According to DFT-HSE06, Al3Co5ZnSi6 in P31m (widely separated impurity pair) has a DOS within ~0.4 eV of E_F of 0.135 states/eV per atom.

At the DFT-HSE06 level, Ca2MgTeS2 in Immm (remark: doubtful: the cell and its end members may not have kept one structure) shows a mixing enthalpy with respect to Immm Ca2MgS3 and Immm Ca2MgTe3 of 66.36 meV atom⁻¹.

At the DFT-HSE06 level, Ga5FeRu4 in P4/mmm shows a calculated energy gap of 0.00 eV.

At the MS1 level, Fe4Pd2Pt3 in Fmm2 shows a DOS within ~0.4 eV of E_F of 0.666 states/eV per atom and a spin polarization around the Fermi energy of -37.24 %.

At the r2SCAN+SOC level, a neutral Zr antisite on the Al site (Zr(Al)) (site 1 of 4) in Al8Zr3Y in P3m1 (36-atom cell, μ_i = μ_i(pure element)) shows an E_f of 1.17 eV.

At the r2SCAN+rVV10 level, CoC4N2H8O4 in C2/m shows a volume per atom of 8.4 Å³ per atom. Experiment gives it a volume of 8.70 Å³/atom (120 K, diffraction).

At the HSE06+D3 level, a nanosheet of Sn2ZrS4Se2 in C2/m (number of layers: 1) shows a calculated energy gap of 1.49 eV.

At the OFR2 level, a neutral C interstitial defect (C(i)) in SnHf2Sb3 in P-4m2 (simulation box of 24 atoms) shows a DOS within ~0.4 eV of E_F of 0.310 states/eV per atom.

At the DFT-r2SCAN level, a Bi atom occupying a Se lattice site (Bi(Se)) (next to 3 Cu and 1 Ge) in orthorhombic Cu2GeSe3 (site fraction 1/15) shows a DOS within ~0.4 eV of E_F of 0.244 states/eV per atom.

According to optPBE-vdW, the (10-10) surface plane of Al3CuAu2Hf3 in P-62m (thickness t = 11.6 Å) has a DOS within ~0.2 eV of E_F of 0.649 states/eV per atom.

According to DFT-PBEsol, a Ti atom occupying a Zr lattice site (Ti(Zr)) in Ru3ZrC in Pm-3m (site fraction 1/8) has a DOS within ~0.4 eV of E_F of 0.332 states/eV per atom.

According to r2SCAN+D3(BJ), a P atom occupying a Se lattice site (P(Se)) (site 2 of 2) in W3NbS6Se2 in P3m1 (site fraction 1/8) has a DOS within ~0.4 eV of E_F of 0.282 states/eV per atom.

According to PET-OMat-S (machine-learned potential), ZnNi2Mo in P4/mmm (remark: without LO-TO splitting) has an ω_max(Γ) of 252 1/cm.

According to r2SCAN+rVV10, SnIn2Te4 in C2/m has a DOS within ~0.4 eV of E_F of 0.266 states/eV per atom.

According to PBEsol+DMFT, a Na atom occupying a Ba lattice site (Na(Ba)) in RuLaBa2O6 in R-3 (site fraction 1/6) (remark: not the ground state) has a largest screened d-shell local moment in the paramagnetic phase of 2.321 Bohr magnetons and a largest equal-time local magnetic moment of any d shell of 2.655 Bohr magnetons.

At the DFT-HSE06 level, the (11-20) surface plane of Bi2ZrHf3P2 in P3m1 (thickness t = 5.7 Å) (remark: doubtful: it includes the strain energy of another functional's geometry) shows a surface energy per unit area of 1.46 J/m^2.

According to r2SCAN+D3(BJ), SbTeBr in C2/m has an a-axis lattice constant of 15.01 Å, a b of 4.182 Å and a cell parameter along the c axis of 7.195 Å.

According to HSE12s, the (10-10) surface plane of ZnPt2RhSc4 in R-3m (thickness t = 5.3 Å) has a work function Φ of 3.38 eV.

According to DFT-r2SCAN, the (100) surface plane of PtZr2Ge2 in C2/m (thickness t = 8.9 Å) has a work function Φ of 4.07 eV.

According to SG4, Au3Na2KAsP in R3m has a Hill shear modulus of 15.16 GPa, a Young's modulus (Voigt–Reuss–Hill average) of 39.65 GPa, a mixing enthalpy with respect to R-3m KNa2Au3As2 and R-3m KNa2Au3P2 of 0.595 meV atom⁻¹, a ν_VRH of 0.308, a speed of sound (longitudinal, polycrystalline) of 2.785 km s⁻¹ and a polycrystalline transverse sound velocity of 1.467 km s⁻¹.

According to SevenNet-l3i5 (machine-learned potential), CoPt in I41/amd (remark: without LO-TO splitting) has an ω_max(Γ) of 175 1/cm.

According to r2SCAN+SOC, the (100) surface plane of RhRuCaC2 in I-4m2 (thickness t = 14.8 Å) has a work function Φ of 4.70 eV.

According to DFT (LDA), the (001) surface plane of Sc2Y3 in C2/c (thickness t = 12.4 Å) has a DOS within ~0.2 eV of E_F of 2.050 states/eV per atom.

According to DFT-PBEsol, a neutral As vacancy in wurtzite AlAs in P63mc (48-atom cell, As-rich) has an E_f of 4.00 eV.

At the DFT-r2SCAN level, a neutral N interstitial in Mg2Sc6C in Fm-3m (36-atom cell, from the pure elements) shows an E_f of -4.47 eV.

According to DFT-r2SCAN, the (11-20) surface of AgCrTe2 in R-3m (3.9 Å film) has a mean NN distance of 2.656 Å, a z_max − z_min of the slab's atomic positions of 2.319 Å and a minimum distance between any two atoms of 2.649 Å.

According to r2SCAN+D3(BJ), a neutral missing Sb atom (v(Sb)) (site 1 of 2) in Sb3Se4 in R-3m (simulation box of 49 atoms) has an average outward displacement of the defect's nearest neighbors of 0.048 Å and a maximum atomic displacement in the host lattice of 0.159 Å.

According to DFT-PBEsol, Sr2HgAsSb in Cmc21 has a volume per atom of 30.1 Å³ per atom.

According to r2SCAN-L, Sn2TeSeO10 in C2 has an onset energy of strong light absorption (abs. coeff. 10/μm) of 3.134 eV, a reflectance R at λ = 589 nm of 12.65 %, a real part of the complex refractive index at 589 nm of 2.103, a 589 nm extinction coefficient of 0.039, a real part of the complex refractive index at 193 nm of 1.889 and a 193 nm extinction coefficient of 0.428.

At the DFT-PBEsol level, InBa2O3Br in P4/nmm shows a volume per atom of 19.7 Å³ per atom.

According to WC, BaB2GeO6 in R-3 (remark: doubtful: it includes the strain energy of another functional's geometry) has a ΔH_f of -2.43 eV per atom.

At the PET-MAD-S 1.6 (machine-learned potential) level, a neutral N vacancy (next to 6 Zr) in HfZrCN in P3m1 (32-atom cell, from the pure elements) shows an E_f of 3.33 eV.